Simulation summary

r2SCAN gives cubic VRh7 in Fm-3m, cubic a bulk resistivity at room temperature of 11.8 micro-ohm cm. PBEsol predicts that tetragonal NbIrCo2 in P4/mmm, tetragonal (+1.6% biaxial strain in the (110) plane, other dimensions held) has a bulk resistivity at room temperature of 13.4 micro-ohm cm. PBEsol gives orthorhombic HfVW2 in Cmmm, orthorhombic (on the lattice of NbVW2) a bulk resistivity at room temperature of 15.7 micro-ohm cm. PBEsol gives V6IrGe in Pm-3 (remark: doubtful) a bulk resistivity at room temperature of 101.2 micro-ohm cm. PBEsol predicts that YHf2N3 in P-3m1 has a bulk resistivity at room temperature of 12.8 micro-ohm cm. PBEsol predicts that HfGaS in P4/nmm has a bulk resistivity at room temperature of 23.1 micro-ohm cm. PBEsol predicts that Hf2CCd in R3m has a bulk resistivity at room temperature of 34.2 micro-ohm cm. PBEsol gives tetragonal MgSc2Pd3 in P4/mmm, tetragonal a bulk resistivity at room temperature of 11.4 micro-ohm cm. r2SCAN predicts that orthorhombic WTiSiGe3 in Amm2, orthorhombic has a bulk resistivity at room temperature of 15.0 micro-ohm cm. r2SCAN predicts that orthorhombic Ru3Ir in Pmm2, orthorhombic (on the lattice of Ru3Ni) has a bulk resistivity at room temperature of 5.5 micro-ohm cm. PBEsol gives hexagonal molybdenum phosphide (+0.75% shear strain between [11-20] and [1-100]) a bulk resistivity at room temperature of 10.2 micro-ohm cm. r2SCAN gives fluorite-type PtGa2 (-1% uniaxial strain along [001]) a bulk resistivity at room temperature of 11.0 micro-ohm cm. Measurements on unstrained PtGa2 (Fm-3m) find a resistivity of 19.05 μΩ cm (single crystal, 293 K, four-probe). r2SCAN gives tetragonal SrAu2P in I-4m2, tetragonal a bulk resistivity at room temperature of 144.7 micro-ohm cm. r2SCAN predicts that tetragonal CoSn2 (cobalt distannide) in I4/mcm, tetragonal has a bulk resistivity at room temperature of 12.6 micro-ohm cm. PBEsol gives Y5Zn in P4/mmm a bulk resistivity at room temperature of 66.1 micro-ohm cm. PBEsol gives orthorhombic La2YSc in Pmmm, orthorhombic (remark: doubtful: it relaxed to a cell whose proportions differ from the given one's by over 8%) a bulk resistivity at room temperature of 42.6 micro-ohm cm.